Calculated properties

Crystal & Space group & Case & Method & Remark & Result & observed \\
\hline
ordered Mg0.5Cd0.5SnO3 & R3 & +4.5% uniaxial strain along [0001], other dimensions held & DFT-PBE & - & hole effective mass m_h* harmonically averaged over directions 2.330 m_0 & - \\
LaTe2I2 & - & sheet, on the lattice of HfTe2I2 & HSE06@PBE & - & VBM depth below vacuum 5.71 eV & - \\
ordered Sb2S1.5Se1.5 & P21/m & +1% biaxial strain in the (001) plane, other dimensions held & PBE+D3(BJ) & - & calculated energy band gap 0.77 eV & Sb2S1.5Se1.5 (alloy, Pnma): band gap 1.33 eV (nanostructure, optical absorption) \\
cubic PbTiO3 & - & - & DFT-PBEsol & - & compression modulus 190 GPa & PbTiO3 (P4mm): bulk modulus 81.56 GPa \\
CoPd & Pmmn & +0.75% biaxial strain in the (010) plane & MEAM (force field) & doubtful: it relaxed to a cell whose proportions differ from the given one's by over 8% & ΔE vs. the undeformed cell 2.282 meV/atom; average in-plane stress (tensile positive) 3.695 GPa & - \\
Sn3Ge & P-4m2 & -0.8% biaxial strain in the (001) plane & DFT-PBE & - & min. optical phonon freq. at Γ (imag. as negative) 41.68 1/cm & - \\
VSi3 & Pm-3n & on the lattice of VGe3 & DFT (r2SCAN) & - & magnetic moment per atom 0.40 μ_B/atom & - \\
HfTiNbN3 & Imm2 & - & DFT-PBEsol & - & formation energy from the elements -1.72 eV per atom & - \\
NaTlSb2Se4 & C2/m & -1% uniaxial strain along [001] & DFT-PBEsol & - & ΔE vs. the undeformed cell 0.416 meV/atom; uniaxial tensile stress (negative in compression) -0.479 GPa & - \\
BaCaVO4 & I4mm & - & LDA+U & - & magnetic moment per atom 0.14 μ_B/atom & - \\
L12 VRh3 & - & +2.4% uniaxial strain along [001] & DFT-PBEsol & - & mass density 11.08 g/cc; avg. NN distance r_NN 2.644 Å; smallest first-neighbour distance of vanadium 2.644 Å; longest V bond length in the first coordination shell 2.686 Å; average transverse strain -0.678 % & - \\
rock-salt BaTe & Fm-3m & - & hybrid DFT (HSE06) & - & calculated minimum direct energy gap 2.792 eV & - \\
Al4C2Ge & R3m & - & DFT (LDA) & - & cell volume per atom 14.1 Å³ per atom & - \\
Ge2N2O & Cmc21 & -1% uniaxial strain along [001] & vdW-DF-C09 & - & hole effective mass m_h* harmonically averaged over directions 1.583 m_0; ΔE vs. the undeformed cell 0.859 meV/atom; uniaxial tensile stress (negative in compression) -2.090 GPa & - \\
In4NPAs2 & P-42m & at 1 GPa & optB88-vdW & doubtful & density of electronic states g(E) within roughly 0.2 eV on either side of the Fermi level 0.070 states/eV per atom & - \\
PdPtNi2O4 & C2/m & +1.2% biaxial strain in the (100) plane & DFT (LDA) & - & a 11.83 Å; cell parameter along the b axis 2.846 Å; c-axis length 4.959 Å; mass density 9.702 g/cc; avg. NN distance r_NN 1.921 Å; smallest first-neighbour distance of palladium 1.964 Å & - \\
corundum-type In2O3 & R-3c & - & PET-OMAD-S (machine-learned potential) & - & cell volume per atom 12.8 Å³ per atom & volume 12.61 Å³/atom (diffraction) \\
PtNiSi2 & Pmn21 & +3% uniaxial strain along [010], other dimensions held & vdW-DF-cx & - & density of electronic states g(E) within roughly 0.2 eV on either side of the Fermi level 0.293 states/eV per atom; ΔE vs. the undeformed cell 9.841 meV/atom; uniaxial tensile stress (negative in compression) 7.257 GPa & - \\
Tl6Sb5Bi & P-4m2 & - & SevenNet-0 (machine-learned potential) & - & cell volume per atom 39.7 Å³ per atom & - \\
ordered ScInSe0.5S1.5Te & - & sheet & DFT (r2SCAN) & doubtful & VBM depth below vacuum 5.78 eV & - \\
EuB2Se4 & R-3 & - & PBE+U & - & formation energy from the elements -0.90 eV per atom & - \\
ordered W0.25Mo0.75SSe & P3m1 & +2% biaxial strain in the (0001) plane, other dimensions held & r2SCAN+D3(BJ) & doubtful: the gap is so narrow that the bands may be inverted & electron effective mass m* 0.56 m_0 & - \\
CrFeAs2 & Pmc21 & - & DFT-PBE & doubtful & cell volume per atom 14.9 Å³ per atom & - \\
Sn2CGe & P-4m2 & at 1.5 GPa & DFT (LDA) & without LO-TO splitting & highest-frequency Γ mode without LO–TO splitting 501 1/cm & - \\
Sr2Cu3InO7 & Pmmm & at 4 GPa & DFT-PBE & - & cell volume per atom 12.3 Å³ per atom & - \\
ordered Hf0.5Ti0.5O2 & C2/m & - & SevenNet-0 (machine-learned potential) & - & cell volume per atom 13.0 Å³ per atom & - \\
B1 LiCl & - & -2% uniaxial strain along [111] & DFT (r2SCAN) & doubtful & cell volume per atom 16.6 Å³ per atom & unstrained LiCl (Fm-3m): volume 17.00 Å³/atom (diffraction) \\
WMoRuO9 & P4mm & - & DFT-PBEsol & - & a 3.773 Å; c-axis length 11.31 Å; mass density 5.415 g/cc & - \\
IrCo2Si6 & P-3m1 & - & SevenNet-0 (machine-learned potential) & - & C11 177.4 GPa; C12 181.6 GPa; C13 155.7 GPa; C33 190.4 GPa; C44 0.15 GPa & - \\
BeGeAs2 & R3m & - & DFT-PBE & - & formation energy from the elements -0.12 eV per atom & - \\
Ti4CrFe2Pt & R3m & - & SevenNet-0 (machine-learned potential) & - & C44 39.23 GPa & - \\
NaCrRhO4 & Imma & - & PBE+U & - & maximum local spin moment 2.940 Bohr magnetons & - \\